| compound | space group | system | method | result | experimental value |
|---|---|---|---|---|---|
| 4H-SiC | - | under uniaxial strain of +3% in the [0001] direction, other dimensions fixed | EDIP (force field) | strain energy 12.93 meV atom⁻¹; longitudinal stress in uniaxial tension (+) or compression (−) 13.15 GPa | - |
| ordered In0.5Ga0.5Sb | C222, orthorhombic | - | PBEsol | V/N 24.8 Å3/atom | - |
| BaHfInSi2 | Cmmm, orthorhombic | at a pressure of 1.5 GPa | PBE | V/N 23.9 Å3/atom | - |
| NaI | Fm-3m, cubic | under biaxial strain of +1% in the (111) plane, other dimensions fixed | PET-OMAD-S+D3(BJ) (machine-learned potential) | strain energy 0.805 meV atom⁻¹; average in-plane normal stress (+ tensile, − compressive) 0.415 GPa | - |
| CuIn2Al3O8 | Cm, monoclinic | +1.6% (001) biaxial strain | PBE | V/N 11.6 Å3/atom | - |
| InS | - | 2D sheet | PBEsol | CBM depth below vacuum 4.51 eV | - |
| HfMoS5 | I4mm, tetragonal | at a pressure of 2 GPa | PBE | ΔV/V_0 -3.906 % | - |
| MgO | Fm-3m | +1.5% biaxial strain in the (111) plane | CHGNet 0.3.0 (machine-learned potential) | strain energy 3.773 meV atom⁻¹; average in-plane normal stress (+ tensile, − compressive) 4.088 GPa | - |
| NbMo2CrN4 | P2/m, monoclinic | +3% (100) biaxial strain | MACE-MPA-0 (machine-learned potential) | strain energy 34.38 meV atom⁻¹; average in-plane normal stress (+ tensile, − compressive) 17.87 GPa | - |
| rocksalt VN | - | - | PBE | incompressibility 317 GPa | VN (Fm-3m): bulk modulus = 267.7 GPa (film, from elastic constants measured by line-focus acoustic microscopy) |
| AlP | P63mc, hexagonal | with the lattice vectors of AlAs | GW (G0W0@PBE) | theoretical minimum direct band gap 2.950 eV | unstrained AlP (F-43m): smallest direct gap = 3.62 eV |
| K2BiSbF12 | Cmmm | +3% uniaxial strain along [100] | PET-OMAD-S (machine-learned potential) | V/N 17.9 Å3/atom | - |
| ferruccite (NaBF4) | Cmcm | +3.6% shear strain between [010] and [001] | r2SCAN | average electron effective mass 0.63 mₑ | - |
| Sr2HfZrO6 | P21/c | +2.4% biaxial strain in the (001) plane, other dimensions held | HSE06@PBE | theoretical energy band gap 5.51 eV | - |
| C | Fd-3m, cubic | under uniaxial strain of -1.5% in the [110] direction, other dimensions fixed | GW (G0W0@PBE) | theoretical minimum direct band gap 7.080 eV | unstrained C (diamond, Fd-3m): smallest direct gap = 7.4 eV (300 K) |
| rocksalt AgBr | - | - | optB88-vdW | second-order elastic constant C44 3.37 GPa; VRH Poisson's ratio 0.414; polycrystalline P-wave velocity 2.870 km s⁻¹; shear sound speed (polycrystalline) 1.098 km s⁻¹; Debye temperature from elastic constants 127.2 K | C44 = 7.2 GPa (300 K), Poisson's ratio = 0.397 (NaCl type, polycrystal, Voigt average from single-crystal elastic constants), longitudinal speed of sound = 3.06 km/s (low temperature, LA phonon velocity near zone centre), Debye temperature = 144 K |